Calculated properties

1. GdCoPbSi2 (Aem2): DFT (PBEsol) cell volume per atom 18.5 Å³ per atom
2. Au5 In1 (P4/mmm): DFT (PBEsol) cell volume per atom 17.9 Å³ per atom
3. GaAl3P2As2 (Amm2), -0.8% biaxial strain in the (010) plane: GFN1-xTB (tight binding) cell volume per atom 21.6 Å³ per atom
4. CuAu2AgIn2 (R3m): DFT (r2SCAN) cell volume per atom 21.0 Å³ per atom
5. K1 N2 V1 (Fd-3m): DFT (r2SCAN) cell volume per atom 17.3 Å³ per atom
6. H2V2O5 (C2/m), -2.4% biaxial strain in the (001) plane: PET-OMat-S (machine-learned potential) cell volume per atom 9.8 Å³ per atom
7. Cu2GeSeTe2 (Cmc21): SevenNet-0 (machine-learned potential) cell volume per atom 25.8 Å³ per atom
8. Nb4InGaC2 (P-6m2): DFT (PBEsol) cell volume per atom 14.8 Å³ per atom
9. Ni1 Ta3 (Pm-3n): PET-OMat-S (machine-learned potential) cell volume per atom 16.4 Å³ per atom
10. LuB2C2 (P4/mbm): DFT (PBEsol) cell volume per atom 9.5 Å³ per atom; vs experimental value: volume = 9.76 Å³/atom (diffraction)
11. La1 Mn2 N1 Si1 (Cmcm): DFT (PBEsol) cell volume per atom 14.4 Å³ per atom
12. Au1 F6 Ni1 (R-3): DFT (PBEsol) cell volume per atom 12.8 Å³ per atom
13. Cu2 Ge1 Te4 Zn1 (I-4), at 3 GPa: PET-OMAD-S (machine-learned potential) cell volume per atom 25.5 Å³ per atom
14. La2 Na1 O6 Ta1 (P21/c), -1.5% biaxial strain in the (001) plane: PET-OMAD-S (machine-learned potential) cell volume per atom 13.9 Å³ per atom
15. Cs2 Fe1 Se2 (Ibam): HISS cell volume per atom 36.7 Å³ per atom
16. Sn1 Ta1 Ti2 (P42/mmc): hybrid DFT (HSE06) cell volume per atom 18.0 Å³ per atom
17. La1 Mg5 (P4/mmm): optPBE-vdW cell volume per atom 25.5 Å³ per atom
18. Sr3HgSb2O9 (P-3m1): hybrid DFT (HSE06) cell volume per atom 14.1 Å³ per atom
19. LiCrSe2 (P-3m1): DFT (PBEsol) cell volume per atom 17.7 Å³ per atom
20. Hf1 Se2 Te2 Zr1 (P2/m), +3% uniaxial strain along [100]: vdW-DF3-opt1 cell volume per atom 28.0 Å³ per atom
21. Hf4 Rh1 Zr1 (P4/mmm), -0.5% uniaxial strain along [001]: PET-OMAD-S (machine-learned potential) cell volume per atom 20.0 Å³ per atom
22. C4 Hf2 Ti1 W1 (C2/m): SevenNet-0 (machine-learned potential) cell volume per atom 11.4 Å³ per atom
23. D8m pentatungsten trisilicide: hybrid DFT (HSE06) cell volume per atom 14.2 Å³ per atom
24. Zn2SSe (Pm): DFT (PBEsol) cell volume per atom 20.8 Å³ per atom